crystal  space group  case  theory  remark  result  observed
C5Si2Sn  I-4  -  TASK  -  theoretical minimum direct band gap 1.398 eV  -
AlInWO6  P312  +1% biaxial strain in the (10-10) plane  HSE06  -  theoretical minimum direct band gap 3.884 eV  -
In3P2As  Imm2  -  HSE06  -  theoretical minimum direct band gap 0.996 eV; direction-averaged hole mass mh (harmonic mean) 0.140 m0  -
BaO3Sn  Cmcm  -  DD-PBE0  -  theoretical minimum direct band gap 4.145 eV  BaO3Sn (cubic perovskite, Pm-3m): smallest direct gap = 3.57 eV (single crystal, 300 K, STEM-EELS)
Li2HgBr4  P-42m  -  TASK  -  theoretical minimum direct band gap 3.405 eV  -
Zr3S4Se2  P3m1  -  evGW0@r²SCAN  -  theoretical minimum direct band gap 2.142 eV  -
Cd4S3Se2Zn  R3m  -  r²SCAN  -  theoretical minimum direct band gap 1.228 eV  -
BaCN2  R-3m  (0001) plane strained biaxially by +0.5%  HSE06  -  theoretical minimum direct band gap 5.066 eV; total energy per atom referenced to zero strain 0.161 meV atom⁻¹; average in-plane normal stress (+ tensile, − compressive) 0.366 GPa  -
H2HfSe  Pmn21  +2% axial strain in the [100] direction  HSE06  -  theoretical minimum direct band gap 0.776 eV; total energy per atom referenced to zero strain 3.093 meV atom⁻¹; longitudinal stress in uniaxial tension (+) or compression (−) 4.272 GPa  -
Al2BiKO6  R3  under 8 GPa pressure  GW (G0W0 from HSE06)  -  theoretical minimum direct band gap 2.394 eV  -
Hf2PbSiO8  Cmm2  -  HSE06  -  theoretical minimum direct band gap 3.121 eV  -
chalcopyrite As2GeZn  I-42d  under 2 GPa pressure  HSE06  -  theoretical minimum direct band gap 1.164 eV  As2GeZn (I-42d) at ambient pressure: band gap = 1.16 eV (thermal gap, extrapolated to 0 K, conductivity)
AsBaCa2P  P4mm  lattice fixed to that of BaCa2PSb  HSE06  -  theoretical minimum direct band gap 2.293 eV  -
Ba2HfO6Zr  Fm-3m  (001) plane strained biaxially by -3%  RS-DDH  -  theoretical minimum direct band gap 5.261 eV  -
AgGa2LiTe4  I-4  +2.4% axial strain in the [110] direction  HSE06  -  theoretical minimum direct band gap 1.869 eV; total energy per atom referenced to zero strain 2.171 meV atom⁻¹; longitudinal stress in uniaxial tension (+) or compression (−) 0.944 GPa  -
F6HgMgNa2  R3  +0.5% axial strain in the [1-100] direction  HSEsol  -  theoretical minimum direct band gap 4.980 eV  -
AsGa4PSb2  P-4m2  lattice fixed to that of In4PAsSb2  HISS+SOC  doubtful: the k-points may have missed a band edge, or a crossing of bands  theoretical minimum direct band gap 0.149 eV  -
Al2O5SrZn  C2  -  HSE06  -  theoretical minimum direct band gap 4.676 eV  -
MgGeP2  I-42d  +2% biaxial strain in the (100) plane  HSE06  -  theoretical minimum direct band gap 2.236 eV; total energy per atom referenced to zero strain 5.604 meV atom⁻¹; average in-plane normal stress (+ tensile, − compressive) 1.997 GPa  unstrained MgGeP2 (sphalerite, F-43m): band gap = 2.0 eV
2H-Se2W  -  (0001) plane strained biaxially by +2.25%  HSE06+D3(BJ)  -  theoretical minimum direct band gap 1.643 eV  unstrained Se2W (P63/mmc): smallest direct gap = 1.62 eV (300 K, piezoreflectance)
BrClCs2I2Mg  Immm  -  r²SCAN+D4  -  theoretical minimum direct band gap 4.008 eV  -
In2MgS3Se  P1  uniaxial strain ∥ [100]: +3.6%, transverse dimensions constant  HSE06  -  theoretical minimum direct band gap 2.703 eV  -
BiNaSe2  R-3m  -  HSE06  -  theoretical minimum direct band gap 1.845 eV  -
Rb2PtBr6  Fm-3m  on the lattice of Rb2PtCl6  LDA  -  theoretical minimum direct band gap 0.435 eV  -
LiORb  P4/nmm  lattice fixed to that of KLiO  HSE06  -  theoretical minimum direct band gap 4.732 eV  -
SnGe4Si  Imm2  -  QSGW  doubtful  theoretical minimum direct band gap 0.847 eV  -
Th3P4-type Hf3N4  -  -  evGW0@r²SCAN  -  theoretical minimum direct band gap 1.531 eV  band gap = 2.05 eV (soft X-ray absorption and emission spectroscopy)
SrYScTe4  P2/m  +2.4% biaxial strain in the (001) plane, other dimensions held  HSE06  -  theoretical minimum direct band gap 1.425 eV; total energy per atom referenced to zero strain 10.61 meV atom⁻¹; average in-plane normal stress (+ tensile, − compressive) 1.877 GPa  -
CdS2Zn  R3m  -  PBEsol  -  theoretical minimum direct band gap 1.248 eV  -
Cd4SSe3  Cm  -  HSE06  -  theoretical minimum direct band gap 1.625 eV  -
cinnabar-type HgSe  P3221  -  sX-LDA  -  theoretical minimum direct band gap 1.398 eV  HgSe (F-43m): band gap = 0.0 eV (zero-gap material)
Ba2FO3Sc  P4/nmm  -2.4% axial strain in the [001] direction  HSEsol  -  theoretical minimum direct band gap 5.274 eV; total energy per atom referenced to zero strain 3.383 meV atom⁻¹; longitudinal stress in uniaxial tension (+) or compression (−) -2.901 GPa  -